DFT results

GGA-PBEsol run on CdTaVO6 (#2) finished: volume = 12.5 Å³ per atom
rev-vdW-DF2 run on VPtSSe3 (#156) finished: volume = 20.1 Å³ per atom
MS2 run on Pt2NiCuAl5 (#156) finished: volume = 16.1 Å³ per atom
PBE+D3(BJ) run on Ga2TeSe (#164), -2.4% uniaxial deformation along [0001] finished: volume = 26.7 Å³ per atom
PET-OMAD-S (machine-learned potential) run on AlPO4 (I-4) finished: volume = 15.8 Å³ per atom [expt.: volume 12.94 Å³/atom (diffraction)]
MACE-MPA-0 (machine-learned potential) run on BiInGa2O6 (#164) finished: volume = 12.9 Å³ per atom
PBE+D3(BJ) run on MnC2O6 (#14), +1.2% equibiaxial strain in (001) finished: volume = 14.2 Å³ per atom [expt.: unstrained MnC2O6 (C2/c): volume 14.68 Å³/atom (diffraction)]
PET-OMat-S (machine-learned potential) run on LaCuAl3 (#107) finished: volume = 19.8 Å³ per atom
DFT-LDA run on Cd2SnZnO4 (#38), under 2 GPa pressure finished: volume = 13.0 Å³ per atom
GGA-PBEsol run on monoclinic caustic soda (#11) finished: volume = 10.5 Å³ per atom [expt.: volume 10.98 Å³/atom (diffraction)]
DFT-LDA run on Pd8Ge3Si (#25) finished: volume = 14.1 Å³ per atom
GGA-PBEsol run on TaNbMoP3 (#146), -0.8% equibiaxial strain in (10-10) finished: volume = 14.9 Å³ per atom
Stillinger-Weber (force field) run on wurtzite cadmium monosulfide, -1.5% equibiaxial strain in (0001) finished: volume = 24.3 Å³ per atom [expt.: unstrained CdS (P63mc): volume 25.12 Å³/atom (diffraction)]
r²SCAN run on NaLiI6O16 (#81), under 10 GPa pressure finished: volume = 12.5 Å³ per atom
PET-OMat-S (machine-learned potential) run on MnNi (#38) finished: volume = 10.8 Å³ per atom [expt.: MnNi (P4/mmm): volume 11.89 Å³/atom (diffraction)]
r²SCAN run on HgZn3S2Se2 (#8) finished: volume = 22.6 Å³ per atom
revPBE+D3(BJ) run on InAlO3 (#155), -0.5% equibiaxial strain in (0001) finished: volume = 10.7 Å³ per atom
MEAM (force field) run on Y3Pd4 (R-3), +3% uniaxial strain along [0001] finished: volume = 20.5 Å³ per atom
MACE-MPA-0 (machine-learned potential) run on Bi2MnFeO6 (#146) finished: volume = 12.7 Å³ per atom
GGA-PBE run on Ag2Na2Cl3Br (#25), +1.6% equibiaxial strain in (001) finished: volume = 23.9 Å³ per atom
GGA-PBEsol run on Ru7B3 (#186) finished: volume = 11.2 Å³ per atom [expt.: volume 11.37 Å³/atom (diffraction)]
PET-OMat-S+D3(BJ) (machine-learned potential) run on HfSi2O6 (#21), under 3 GPa pressure finished: volume = 16.5 Å³ per atom
MACE-MPA-0 (machine-learned potential) run on Hf2ZrC2N (P-3m1) finished: volume = 12.5 Å³ per atom
PET-MAD-S 1.6 (machine-learned potential) run on Mo2P3F3 (#65), under 3 GPa pressure finished: volume = 19.7 Å³ per atom